First-principles data

crystal	space group	case	method	volume [Å³/atom]	experiment
wurtzite MgTe	P6<sub>3</sub>mc, #186	-	GGA-PBEsol	33.3	volume 32.42 Å³/atom (diffraction)
In2NSe	R-3m	-	GGA-PBE	18.6	-
monoclinic GeSi<sub>7</sub>	Pm, #6	-	GGA-PBEsol	20.4	-
monoclinic InSc<sub>3</sub>Y<sub>4</sub>N<sub>8</sub>	P2/m, #10	uniaxial strain ∥ [001]: +1%	GGA-PBEsol	13.0	-
rhombohedral NbInCs<sub>4</sub>Br<sub>12</sub>	R-3m, #166	-	GGA-PBE	40.3	-
tetragonal HfFe<sub>2</sub>BaO<sub>6</sub>	P4/mmm, #123	-	PET-OMat-S (machine-learned potential)	12.0	-
MnFeCoNi	Pmm2	-0.8% uniaxial strain along [100]	MACE-MPA-0 (machine-learned potential)	11.4	-
orthorhombic Al<sub>3</sub>PAs<sub>2</sub>	Imm2, #44	6 GPa	CHGNet 0.3.0 (machine-learned potential)	20.8	-